Calculated properties

compound	symmetry	system	method	remark	result	experimental value
TiMo₃Se₃Te₅	P1, No. 1	-	r2SCAN+rVV10	-	DOS near E_F (about ±0.4 eV) 0.423 states/eV per atom	-
intermetallic BaLa₂Cu	P3̄m1, No. 164	-	AM05	-	DOS near E_F (about ±0.4 eV) 1.687 states/eV per atom	-
MgZr₃Pt₂PdAl₂	Amm2, No. 38	-	r²SCAN	-	formation energy from the elements -0.93 eV/atom	-
BaCuPS₄	I4̄, No. 82	(100) surface plane, film 13.5 angstroms in thickness	PET-OMat-S (machine-learned potential)	-	surface energy 0.11 J/m²	-
ordered Mg₀.₅Zn₀.₅O	P6̄m2, No. 187	-	PBEsol+D3	-	computed band gap 1.31 eV	Mg0.5Zn0.5O (alloy): band gap 4.5 eV (film)
AuAgS₄ (gold silver sulfide)	P2/c, No. 13	neutral silver-on-gold antisite defect (AgAu), supercell size: 24 atoms, reference: pure elements	GGA-PBEsol	-	formation energy E_f 0.36 eV	-
ordered HfS₁.₅Se₀.₅	Pm, No. 6	-	HSE06+D3(BJ)	-	computed largest energy gap near the Fermi level 1.575 eV; computed energy gap between occupied and unoccupied states 1.575 eV	-
intermetallic Mg₄Pd₅Au	P4/mmm, No. 123	(110) surface plane, film 4.5 angstroms in thickness	GGA-PBEsol	-	WF 4.22 eV	-
Hf₂Zr₂C (hafnium zirconium carbide)	C2/m, No. 12	-	r²SCAN	-	Debye temperature Θ_D from the average sound velocity 324.8 K	-
Cd₂ZnSSe₂	Pm, No. 6	neutral missing cadmium atom (VCd) (site 1 of 4), supercell size: 48 atoms, reference: pure elements	r2SCAN+D3(BJ)-ATM	doubtful: it includes the strain energy of another functional's geometry	formation energy E_f 3.77 eV	-
NaO2Cl	C2/c	(100) surface, 14.5 Å film	HSE12	doubtful: it includes the strain energy of another functional's geometry	surface energy 0.15 J/m²	-
ordered Cd₀.₂₅Zn₀.₇₅Se	R3m, No. 160	neutral missing zinc atom (VZn) (site 1 of 3), 32 atoms per supercell	HSE06	doubtful: the moment doesn't fit the electron count, so bands are partly filled on this k-mesh	computed largest energy gap near the Fermi level 1.620 eV; computed energy gap between occupied and unoccupied states 0.000 eV; net spin magnetic moment per cell 1.399 μ_B; maximum local spin moment 0.279 μ_B	Cd0.25Zn0.75Se (alloy, F-43m): band gap 2.46 eV (film, 15 K, photoluminescence)
layered perovskite Sr₂MoO₄	-	-	HSE06	-	volume per atom 13.8 A^3/atom	-
enargite-type copper thiophosphate	-	mercury substituting for copper (HgCu) (site 1 of 2), site fraction 1/12	HSE06	doubtful: it includes the strain energy of another functional's geometry	energy of substitution 2.11 eV	-
BaLaZnNbO₆	P1, No. 1	neutral missing oxygen atom (VO) (site 2 of 6), supercell size: 40 atoms, reference: pure elements	r²SCAN	-	formation energy E_f 5.57 eV	-
intermetallic W₂Pt₆Cu₃Ag	I4mm, No. 107	-	GGA-PBEsol	-	DOS near E_F (about ±0.4 eV) 0.624 states/eV per atom; mixing enthalpy with respect to P4/mmm WPt₃Cu₂ and P4/mmm WPt₃Ag₂ 13.84 meV/atom	-
GaAl₂NP₂	Imm2, No. 44	-	r²SCAN	-	volume per atom 16.8 A^3/atom	-
MgScAg₂F₇ (magnesium scandium silver fluoride)	Imm2, No. 44	chlorine substituting for fluorine (ClF) (site 1 of 6), site fraction 1/28	HSE06	-	energy of substitution 2.07 eV	-
Y6GaAs2	-	(10-10) film, about 14 Å thick (on the ordered crystal's own axes), with La for the outermost Y	HSE12s	-	DOS near E_F (about ±0.2 eV) 0.932 states/eV per atom	-
CuGa₅Te₈ (copper gallium telluride)	P4̄2m, No. 111	neutral missing tellurium atom (VTe) (next to 3 Ga), supercell size: 28 atoms, reference: pure elements	r²SCAN	-	formation energy E_f 2.58 eV	-
intermetallic Ir₇Rh₂	P3̄1m, No. 162	(101̄0) surface plane, film 8.1 angstroms in thickness	HSE06	doubtful: it includes the strain energy of another functional's geometry	surface energy 3.06 J/m²	-
ordered Cd₀.₈₇₅Zn₀.₁₂₅S₀.₇₅Se₀.₂₅	P3m1, No. 156	neutral missing selenium atom (VSe) (next to 4 Cd), 48 atoms per supercell	r²SCAN	-	avg. 1NN radial relaxation around the defect (+ outward, − inward) -0.534 Å; maximum change in position of a host atom 0.541 Å	-
Bi₃GaS₃TeSe₂	Pm, No. 6	-	r2SCAN+rVV10	-	CBM effective mass 0.34 m₀	-
HoCu₂Si₂ (holmium copper silicide)	I4/mmm, No. 139	-	HISS	-	magnetic moment 0.80 Bohr magnetons per atom	-
trimanganese silicide (Mn₃Si)	R3̄m, No. 166	-	PBEsol+DMFT	-	largest paramagnetic-state d-shell local moment at long times 2.063 μ_B; largest instantaneous d-shell magnetic moment 2.707 μ_B	-
ThCd2	P6/mmm	-	r²SCAN	-	volume per atom 25.4 A^3/atom	-
Ga8TeSe6S	P3m1	neutral Ga vacancy (site 3 of 8), 48-atom cell, from the pure elements	MACE-MPA-0+D3(BJ) (machine-learned potential)	-	formation energy E_f 1.39 eV	-
4H-GeC	P63mc	-	HSE06	-	computed largest energy gap near the Fermi level 3.018 eV; computed energy gap between occupied and unoccupied states 3.018 eV	-
ordered TaW₂.₅Mo₀.₅N₄	P1, No. 1	neutral missing nitrogen atom (VN) (site 3 of 8), 32 atoms per supercell	HSE06	-	DOS near E_F (about ±0.4 eV) 0.316 states/eV per atom	-
alpha-zinc phosphide	P4₂/nmc, No. 137	molybdenum substituting for zinc (MoZn) (site 3 of 3), site fraction 1/24	r²SCAN	-	a-axis length 8.025 Å; lattice constant c 11.31 Å; average distance from the dopant site to its 3 nearest neighbors 2.386 Å; relative change in volume per atom -0.407 %	-
InNbO₃ (indium niobium oxide)	-	freestanding sheet	HSE06	-	computed largest energy gap near the Fermi level 3.332 eV; computed energy gap between occupied and unoccupied states 3.332 eV	-
Y₂GaTe (yttrium gallium telluride)	Cmcm, No. 63	(001) surface plane, film 6.2 angstroms in thickness	r²SCAN	-	surface energy 1.11 J/m²	-